At the r2SCAN level, Ta3Ag2 in I4/mmm (on the lattice of Ta3Cu2) shows a density of states within about 0.2 eV of the Fermi level of 0.511 states/eV per atom.

At the PBEsol level, ZrTiVN3 in P3m1 (+2.4% biaxial strain in the (0001) plane) shows a volume of 10 Å³ per atom.

At the MACE-MPA-0+D3(BJ) (machine-learned potential) level, BaTiP2 in Cmcm shows a lowest optical phonon at the zone centre (negative if imaginary) of 39.09 cm⁻¹.

At the PBEsol+DMFT level, Co1 Ga2 in P4/mmm, no. 123 shows a largest lasting moment of a d shell in the paramagnet of 0.119 μB, a largest instantaneous moment of a d shell of 1.368 μB and a mass enhancement of the quasiparticles of 1.249.

At the PBEsol level, Al4 Ni1 Rh2 in R3̄m, no. 166 shows a density of states within about 0.2 eV of the Fermi level of 0.295 states/eV per atom, a shear modulus (Hill average) of 77.34 GPa, a Young's modulus (Hill average) of 200.5 GPa, an elastic constant C11 of 280.9 GPa, an elastic constant C12 of 116.6 GPa and an elastic constant C13 of 107.3 GPa.

At the PBEsol level, HfN in P63/mmc (remark: doubtful) shows a mean Fermi velocity of 5.080 10⁵ m/s.

At the HSE12s level, Cu1 In4 O7 in C2/m, no. 12 (pressurized to 16 GPa) shows a volume of 11 Å³ per atom.

According to MACE-MPA-0 (machine-learned potential), C1 Na1 O5 Pu1 in P6₃/mmc, no. 194 has a formation energy of -2.3 eV per atom.

At the PET-OMAD-S (machine-learned potential) level, La2AsPO8 in I-4 (+2% uniaxial strain along [100]) (remark: doubtful: the cells may differ in a second way, such as a distortion that only some of them made, so their differences needn't come from the stated change) shows an energy relative to the unstrained cell of -4.201 meV/atom and a uniaxial stress, positive in tension of 0.154 GPa.

According to SCAN, Ag1 Ca1 F1 Te1 in P4/nmm, no. 129 (under uniaxial strain of -1% in the [001] direction) has a calculated band gap of 1.7 eV.

At the r²SCAN+rVV10 level, MoO₃-II in P2₁/m, no. 11 ([100]–[010] shear strain: +4.5%) shows an onset of strong absorption (10 per μm) of 3.353 eV, a reflectance at 589 nm of 20.54 %, a refractive index at 589 nm of 2.658, an extinction coefficient at 589 nm of 0.000, a refractive index at 193 nm of 1.613 and an extinction coefficient at 193 nm of 1.302. Experiment gives unstrained MoO3 (Pnma) a refractive index of 2.3.

At the PET-OMat-S (machine-learned potential) level, RuCu3Co5 in I-4m2 shows a volume of 14 Å³ per atom.

According to WC, KRb3Li4Te4 in I4mm (-0.5% biaxial strain in the (001) plane) (remark: doubtful) has a hole mass (harmonic mean over directions) of 0.759 m_e.

At the LDA level, Cu2FeSnS4 in Fmm2 shows a largest spin moment on one atom of 2.809 μB.

According to LAK, Cd6Si2NF in Fm-3m has a density of states within about 0.2 eV of the Fermi level of 0.277 states/eV per atom.

At the r2SCAN level, As2 Bi1 Lu6 Sb3 in C2/m, no. 12 shows a density of 9.214 g/cm³, a mean distance to the nearest neighbour of 2.916 Å, a lattice constant a of 18.40 Å, a lattice constant b of 4.215 Å, a lattice constant c of 8.472 Å and a β of the conventional cell of 103.3 °.

At the PBEsol level, tetragonal MoB shows a bulk modulus of 329 GPa. As measured, it has a bulk modulus of 311 GPa (powder, angle-dispersive X-ray diffraction in a diamond anvil cell).

According to PBEsol, Al2 As6 Ga1 In3 in Cm, no. 8 (remark: without LO-TO splitting) has a highest zone-center phonon frequency of 351 cm⁻¹.

According to BEEF-vdW, Co5 Mo1 in Cmmm, no. 65 has a net magnetic moment of 0.9 μB per atom.

At the LDA level, Bi1 F1 S1 in P4/nmm, no. 129 shows a bulk modulus of 111 GPa.

At the PBEsol level, Ca1 Ir1 Mg2 in Cmcm, no. 63 (biaxially strained by +1% in the (001) plane) shows a volume of 22 Å³ per atom.

At the MACE-MPA-0 (machine-learned potential) level, Cu1 Nb4 in Fmmm, no. 69 shows a shear modulus (Hill average) of 43.57 GPa, a Young's modulus (Hill average) of 119.9 GPa, a Poisson's ratio (Hill average) of 0.376, a longitudinal speed of sound in a polycrystal of 5.108 km/s, a transverse speed of sound in a polycrystal of 2.277 km/s and an elastic Debye temperature of 296.3 K.

At the LDA level, Br1 Ca2 Cr1 O3 in P4/nmm, no. 129 (remark: not the ground state) shows a volume of 14 Å³ per atom.

At the r²SCAN+rVV10 level, F2 Fe1 S6 in P1̄, no. 2 (magnetic moments reversed on every other (010) plane) shows a volume of 18 Å³ per atom.